First-principles data

With r2SCAN, we obtain for LiSrRu2O8 (C2/m) a magnetic moment at the Ru site of 0.58 Bohr magnetons.
With r2SCAN+rVV10, we obtain for rhombohedral C₂₄H₃₁BN₉Tl (R3m) an electron effective mass in the ab plane of 5.9 mₑ and an electron effective mass m_e* along the c direction of 32 mₑ.
Calculations on orthorhombic AgGaTeS (I2₁2₁2₁) with r2SCAN+rVV10 shifted to the HSE06 gap yield a calculated onset–gap separation (E_onset − E_gap) of 0.16 eV, a direct-transition absorption onset at α = 10 × 10⁴ cm⁻¹ of 2.79 eV, a linear absorption coefficient (direct transitions, 589 nm) of 3.3 per μm and a limiting efficiency of a 0.5-micrometre-thick solar cell based on the direct absorption spectrum of 25.1 %.
With r2SCAN, we obtain for Ni2B (P-1) an average volume per atom of 9.3 Å³/atom. In experiments on Ni2B (I4/mcm), the volume is 8.82 Å³/atom (diffraction).